First-principles data

MgInCl3 [R3m] | DFT (r2SCAN) | volume: 25 Å³/atom
LaThB2N2 [Amm2] | DFT (r2SCAN) | volume: 14 Å³/atom
NbAsSe [Immm] | DFT (r2SCAN) | volume: 19 Å³/atom
Cs2Pd3PtH2 [R-3m] | DFT (r2SCAN) | volume: 19 Å³/atom
Au2SO4 [C222] | DFT (r2SCAN) | volume: 15 Å³/atom
Pr2SiO4(CN2) [P-1] | r2SCAN+rVV10 | volume: 13 Å³/atom
ZrCl3 [P63/mcm] | rVV10 | volume: 26 Å³/atom; vs experiment: ZrCl3 (C2/m): volume = 40.84 Å³/atom (diffraction)
Ag2Te [P4/nmm], spin-unpolarized | hybrid DFT (HSE06) | volume: 30 Å³/atom; vs experiment: Ag2Te (P21/c): volume = 22.58 Å³/atom (295 K, diffraction)
MgRhH [P4/mmm] | r2SCAN+rVV10 | volume: 11 Å³/atom
Rh2Se3 [Pbcn] | DFT (r2SCAN) | volume: 18 Å³/atom
KZnP [P-6m2] | DFT (r2SCAN) | volume: 24 Å³/atom; vs experiment: KZnP (P63/mmc): volume = 24.48 Å³/atom (diffraction)
Lu2Ir2Ge [Immm] | r2SCAN+rVV10 | volume: 19 Å³/atom
ordered Mg0.5Zn0.5Se [I-42d] | r2SCAN+rVV10 | volume: 24 Å³/atom
InGaPS [P-3m1] | r2SCAN+rVV10 | volume: 23 Å³/atom
CsSrPSe4 [Pnma] | r2SCAN+rVV10 | volume: 31 Å³/atom
Sc3Ti2N5 [C2/m] | DFT (r2SCAN) | volume: 10 Å³/atom